DFT results

Q: What does HSE06+D3(BJ) give for In4SeS3 (space group Cm, monoclinic)?
A: The volume per atom is 26.2 Å^3/atom.

Q: What does PET-MAD-S 1.6 (machine-learned potential) give for Al2GaP3 (space group Imm2, orthorhombic) (biaxial ε∥ = +2%, (001) plane)?
A: The volume per atom is 20.9 Å^3/atom.

Task: estimate the DFT-LDA result for InAl5P4Bi2 (space group P3m1, trigonal).
Answer: volume per atom 23.8 Å^3/atom

Task: estimate the DFT-LDA result for TiO2(B) (space group C2/m, monoclinic) (under uniaxial strain of +1% in the [001] direction).
Answer: volume per atom 11.6 Å^3/atom
Experiment gives unstrained TiO2 (P42/mnm) a volume of 10.39 Å³/atom (diffraction).

Task: estimate the r²SCAN+D3(BJ) result for NbNaOCl4 (space group C2, monoclinic).
Answer: volume per atom 22.8 Å^3/atom

Q: What does GGA-PBEsol give for ilmenite-type ZnGeO3 (space group R-3) (-1.2% biaxial strain in the (0001) plane)?
A: The volume per atom is 9.8 Å^3/atom.

Q: What does r²SCAN give for AuTiZr2 (space group P4/mmm, tetragonal)?
A: The volume per atom is 20.0 Å^3/atom.

Q: What does rVV10 give for Hf2Se4IBr3 (space group P1)?
A: The volume per atom is 29.0 Å^3/atom.

Task: estimate the SevenNet-l3i5 (machine-learned potential) result for ZnRhLaGe2 (space group I-4m2, tetragonal).
Answer: volume per atom 19.2 Å^3/atom

Q: What does N12 give for Rb3CsTe2 (space group P-4m2, tetragonal)?
A: The volume per atom is 54.0 Å^3/atom.

Q: What does MACE-MPA-0 (machine-learned potential) give for CuPt-ordered AlInP2 (space group R3m, rhombohedral) (under uniaxial strain of +2% in the [0001] direction)?
A: The volume per atom is 23.8 Å^3/atom.

Task: estimate the r²SCAN result for SnSrF6 (space group P312, trigonal).
Answer: volume per atom 17.1 Å^3/atom

Task: estimate the DFT-LDA result for CuIrLa (space group Imma, orthorhombic).
Answer: volume per atom 17.4 Å^3/atom

Q: What does HISS give for Ga2AgCuZr8 (space group P422, tetragonal)?
A: The volume per atom is 20.3 Å^3/atom.

Q: What does HSE give for SnPbSr2O (space group P4/mmm, tetragonal)?
A: The volume per atom is 26.3 Å^3/atom.

Task: estimate the GGA-PBEsol result for Pd2MgCaSi2 (space group P-3m1, trigonal).
Answer: volume per atom 17.8 Å^3/atom

Task: estimate the SevenNet-0 (machine-learned potential) result for TaRu5Si4 (space group P4/mmm) (-1.5% biaxial strain in the (110) plane).
Answer: volume per atom 13.3 Å^3/atom

Task: estimate the GGA-PBEsol result for AlGa3Sb4 (space group P-43m, cubic).
Answer: volume per atom 28.7 Å^3/atom

Q: What does DFT-LDA give for Pd2Nb (space group Immm, orthorhombic) (under 4 GPa pressure)?
A: The volume per atom is 14.7 Å^3/atom.

Task: estimate the DFT-LDA result for Cu2RhSc (space group P4/mmm, tetragonal).
Answer: volume per atom 13.3 Å^3/atom

Task: estimate the SevenNet-l3i5 (machine-learned potential) result for AlGa3In3Sb7 (space group R3m, rhombohedral).
Answer: volume per atom 32.9 Å^3/atom

Task: estimate the GGA-PBEsol result for Hf2SrCa2O7 (space group I4/mmm, tetragonal).
Answer: volume per atom 13.9 Å^3/atom

Task: estimate the DFT-LDA result for NiW (space group Cmcm, orthorhombic).
Answer: volume per atom 12.7 Å^3/atom

Task: estimate the DFT-LDA result for AlCu6Ge (space group P-6m2, hexagonal).
Answer: volume per atom 11.8 Å^3/atom